FeAl$_{2}$Si$_{2}$ [C2/m]
functional: DFT-r2SCAN
atomic volume: 14 A^3/atom

Ti$_{2}$CrPd [Fm$\bar{3}$m]
functional: DFT-r2SCAN
atomic volume: 14 A^3/atom

cubic antiperovskite Ca$_{3}$PN
functional: DFT-r2SCAN
atomic volume: 21 A^3/atom
experiment: volume 21.16 Å³/atom (diffraction)

hexagonal La$_{2}$O$_{3}$
functional: SCAN
atomic volume: 16 A^3/atom
experiment: La2O3 (Ia-3): volume 18.62 Å³/atom (diffraction)

TiV$_{2}$O$_{6}$ [P4$_{2}$/mnm]
functional: r²SCAN+U
atomic volume: 10 A^3/atom

ordered Sr$_{0.5}$Ca$_{0.5}$O$_{2}$ [C2/m]
functional: DFT-r2SCAN
atomic volume: 14 A^3/atom

scheelite-type SrMoO4 [I41/a]
functional: DFT-r2SCAN
atomic volume: 15 A^3/atom
experiment: volume 14.59 Å³/atom (diffraction)

double perovskite NiMnIn$_{2}$O$_{6}$
functional: r²SCAN+U
atomic volume: 10 A^3/atom

Co$_{5}$SiB$_{2}$ [I4/mcm]
functional: DFT-r2SCAN
atomic volume: 9 A^3/atom

Ag$_{2}$CdSiSe$_{3}$S [P1]
functional: DFT-r2SCAN
atomic volume: 25 A^3/atom

rocksalt AgF
functional: DFT-r2SCAN
atomic volume: 15 A^3/atom
experiment: volume 14.89 Å³/atom (diffraction)

V$_{3}$Cr$_{2}$Ga [P$\bar{3}$m1]
functional: DFT-PBEsol
atomic volume: 12 A^3/atom

BiMoO4 [P-1]
functional: DFT-r2SCAN
atomic volume: 14 A^3/atom

VCrGeC [P$\bar{3}$m1]
functional: DFT-PBEsol
atomic volume: 11 A^3/atom

BaCu$_{4}$VO(PO$_{4}$)$_{4}$ [P42$_{1}$2]
functional: r²SCAN+U+rVV10
atomic volume: 12 A^3/atom
experiment: volume 12.12 Å³/atom (diffraction)

NaCuS$_{2}$ [Pnnm]
functional: DFT-r2SCAN
atomic volume: 20 A^3/atom

Ti$_{2}$FeRh$_{5}$B$_{2}$ [P4/mbm]
functional: DFT-r2SCAN
atomic volume: 13 A^3/atom

Ti$_{10}$Al$_{3}$Sb$_{3}$ [P$\bar{6}$2m]
functional: DFT-r2SCAN
atomic volume: 18 A^3/atom

Cu2V2O7 [Fdd2]
functional: DFT-r2SCAN
atomic volume: 13 A^3/atom
experiment: volume 12.71 Å³/atom (diffraction)

LiCaN [Pnma]
functional: DFT-r2SCAN
atomic volume: 14 A^3/atom

alpha-MnMoO$_{4}$
functional: r²SCANh
atomic volume: 14 A^3/atom
experiment: volume 14.23 Å³/atom (diffraction)

Sn$_{3}$Se$_{4}$ [Pbam]
functional: r²SCAN+rVV10
atomic volume: 29 A^3/atom

ordered Hg$_{0.5}$Zn$_{0.5}$Te$_{0.25}$S$_{0.75}$ [C2]
functional: r²SCAN+rVV10
atomic volume: 24 A^3/atom

LiFe2I6 [C2/c]
functional: DFT-r2SCAN
atomic volume: 41 A^3/atom

ilmenite-type LiAsO$_{3}$ [R$\bar{3}$]
functional: DFT-r2SCAN
atomic volume: 9 A^3/atom
experiment: volume 9.48 Å³/atom (diffraction)

Zr$_{5}$Pb$_{3}$O [P6$_{3}$/mcm]
functional: DFT-r2SCAN
atomic volume: 21 A^3/atom

MnFe$_{6}$Co$_{5}$ [Cmmm]
functional: DFT-r2SCAN
atomic volume: 12 A^3/atom

ZnInAlS4 [I-4]
functional: DFT-r2SCAN
atomic volume: 23 A^3/atom

Bi2Ge3Se6 [R-3m], no spin
functional: optB86b-vdW
atomic volume: 25 A^3/atom

BaFe$_{2}$P$_{2}$ [I4/mmm]
functional: DFT-r2SCAN
atomic volume: 19 A^3/atom
experiment: volume 18.35 Å³/atom (diffraction)

CaRu2Ge2 [I4/mmm]
functional: DFT-r2SCAN
atomic volume: 18 A^3/atom

RbSc5Te8 [C2/m]
functional: r²SCAN+rVV10
atomic volume: 31 A^3/atom